Simulation summary

[DFT (LDA)] hexagonal tantalum tungsten nitride (TaWN2) in P-6m2, hexagonal, oxygen substituting for nitrogen, with 25% oxygen: density of states within about 0.4 eV of the Fermi energy = 0.323 states/eV per atom
[DFT-PBE] monoclinic silver plumbite in C2/c, monoclinic, nitrogen substituting for oxygen, with 12.5% nitrogen: lattice parameter a = 8.810 angstrom, b = 9.187 angstrom, cell length c = 6.220 angstrom, mean dopant–neighbour distance over the 4 closest atoms = 2.203 angstrom, atomic volume change ΔΩ/Ω0 = 0.300 %
[DFT (LDA)] cubic manganese chromium germanide (MnCrGe2) in Fm-3m, cubic: mean atomic volume = 12 Å^3/atom
[MS2] wurtzite aluminum phosphide (10-10), slab thickness = 6.7 Å: VBM depth below vacuum = 6.0 eV
[DFT (r2SCAN)] tetragonal barium zirconium tin oxide (Ba2ZrSnO6) in P4/mmm, tetragonal, niobium substituting for zirconium, 1 of 4 replaced: lattice parameter a = 4.177 angstrom, cell length c = 8.345 angstrom, mean dopant–neighbour distance over the 6 closest atoms = 2.013 angstrom, atomic volume change ΔΩ/Ω0 = 0.284 %
[revPBE] beta-divanadium nitride, neutral nitrogen monovacancy (site 1 of 2), 27-atom cell, N-rich growth conditions (remark: doubtful: it includes the strain energy of another functional's geometry): ΔEf = 3.0 eV
[DFT-PBE] zinc-blende SiSn, neutral lithium at an interstitial site, 32-atom cell, Sn-rich growth conditions (remark: doubtful: it includes the strain energy of another functional's geometry): ΔEf = 0.3 eV
[DFT (r2SCAN)] tetragonal TiCoNiAl intermetallic in P4mm, tetragonal, (110) surface plane, slab thickness = 8.3 Å: electron work function = 4.4 eV
[RPBE] rhombohedral NiCoGe2Si2 in R3m, rhombohedral, aluminum substituting for cobalt, 1 of 4 replaced: density of states within about 0.4 eV of the Fermi energy = 0.375 states/eV per atom
[PBE+D3(BJ)] orthorhombic zirconium molybdenum sulfide (ZrMoS4) in Pmma, orthorhombic, bromine substituting for sulfur (next to 2 Mo and 1 Zr), with 6.25% bromine: lattice parameter a = 11.97 angstrom, b = 3.326 angstrom, cell length c = 5.855 angstrom, mean dopant–neighbour distance over the 3 closest atoms = 2.674 angstrom, atomic volume change ΔΩ/Ω0 = 1.949 %
[MACE-MPA-0 (machine-learned potential)] monoclinic sodium silver aluminum oxide (Na2AgAl3O6) in C2/m, monoclinic: ΔEf = -2.4 eV atom⁻¹
[DFT (r2SCAN)] rhombohedral sodium bismuth telluride (NaBiTe2) in R3m, rhombohedral (remark: doubtful: it includes the strain energy of another functional's geometry): ΔEf = -0.5 eV atom⁻¹
[AM05] cubic potassium rubidium tungsten chloride (KRbWCl6) in F-43m, cubic, bismuth substituting for tungsten, 1 of 4 replaced: density of states within about 0.4 eV of the Fermi energy = 0.650 states/eV per atom
[PW91] antifluorite magnesium plumbide (remark: doubtful): density of states within about 0.2 eV of the Fermi energy = 0.104 states/eV per atom
[PET-MAD-S 1.6 (machine-learned potential)] cubic potassium hexabromoplatinate(IV), (111) surface plane, slab thickness = 11.5 Å: surface energy σ = 0.1 J/m^2
[PBE+U] BiMn2SbO6 in R3, neutral Mn vacancy (site 1 of 2), 30-atom cell: net spin magnetisation per cell = 19 μB, maximum spin magnetic moment on a single atom = 4.273 μB
[rVV10] trigonal tungsten molybdenum telluride (WMoTe4) in P-3m1, trigonal, arsenic substituting for tellurium (site 3 of 4), 1 of 24 replaced: theoretical maximum bandgap in the neighbourhood of the Fermi energy = 0.315 eV, theoretical HOMO-LUMO energy gap ΔEHL = 0.000 eV
[MACE-MPA-0 (machine-learned potential)] monoclinic NiPdIr2Si3Ge in Pm, monoclinic: VRH shear modulus G = 72.78 GPa, Young's modulus (Voigt–Reuss–Hill average) = 191.5 GPa, max. Γ phonon freq. (computed cell) = 392.0 cm⁻¹, E_mix (ref. Ir2PdNiSi4 and Ir2PdNiGe4, both Pm) = 11.33 meV atom⁻¹, Poisson's ratio from the Hill-averaged bulk and shear moduli = 0.315, longitudinal wave velocity of the polycrystalline aggregate = 5.146 km/s
[rigid-ion Morse (force field)] cubic strontium titanate in Pm-3m, cubic: mean atomic volume = 12 Å^3/atom; vs experimental value: volume 11.91 Å³/atom (diffraction)
[LAK] monoclinic gallium aluminum phosphide (GaAl4P5) in Cm, monoclinic, cadmium substituting for aluminum (site 1 of 4), 1 of 12 replaced (remark: doubtful: it includes the strain energy of another functional's geometry): ΔE_sub = 2.3 eV
[DFT (r2SCAN)] rhombohedral Sn4C3Ge in R3m, rhombohedral: density of states within about 0.2 eV of the Fermi energy = 0.159 states/eV per atom
[DFT (LDA)] BaCaF2Cl2 in P4mm, O substituting for F, 1 in 8: lattice parameter a = 4.062 angstrom, cell length c = 6.847 angstrom, mean dopant–neighbour distance over the 10 closest atoms = 2.719 angstrom, atomic volume change ΔΩ/Ω0 = 0.092 %
[DFT (LDA)] rhombohedral Al4GaAs3Sb2 in R3m, rhombohedral (remark: doubtful: the gap is so narrow that the bands may be inverted): average electron effective mass = 0.06 m0
[DFT-PBEsol] In3As2Sb in I-4m2, (100) surface, 4.4 Å film: VBM depth below vacuum = 4.9 eV
[DFT (r2SCAN)] ζ-Fe2N-type ditungsten carbide: mean atomic volume = 12 Å^3/atom
[HSE06@PBE] Ga2TeSe in P3m1, sheet, 1 layer: theoretical energy gap = 1.9 eV; vs experimental value: GaTe0.5Se0.5 (alloy, monoclinic, C2/m): band gap 1.8 eV (nanostructure, photoluminescence)
[MACE-MPA-0+D3(BJ) (machine-learned potential)] trigonal Hf3Se5S in P31m, trigonal, two-dimensional (2D) nanosheet, layer count 2: energy of cleavage = 0.5 J/m^2
[DFT-PBE] cubic cesium rubidium tin chloride (CsRbSnCl6) in F-43m, cubic (remark: doubtful: it includes the strain energy of another functional's geometry): ΔEf = -1.5 eV atom⁻¹
[DFT-PBEsol] TiFe, (110) film, about 12 Å thick: electron work function = 4.5 eV
[HSEsol] Pb2Sn2I3Br5, sheet (remark: doubtful: the cells may differ in a second way, such as a distortion that only some of them made, so their differences needn't come from the stated change): VBM depth below vacuum = 7.0 eV
[PBE+D3(BJ)] SnPtS4 in C2/m, sheet, 1 layer: ΔEf = -0.4 eV atom⁻¹
[DFT-PBEsol] rhombohedral indium scandium gallium oxide (In2ScGaO6) in R3, rhombohedral, neutral gallium self-interstitial, 40-atom cell, chemical potentials of the pure elements: ΔEf = 4.2 eV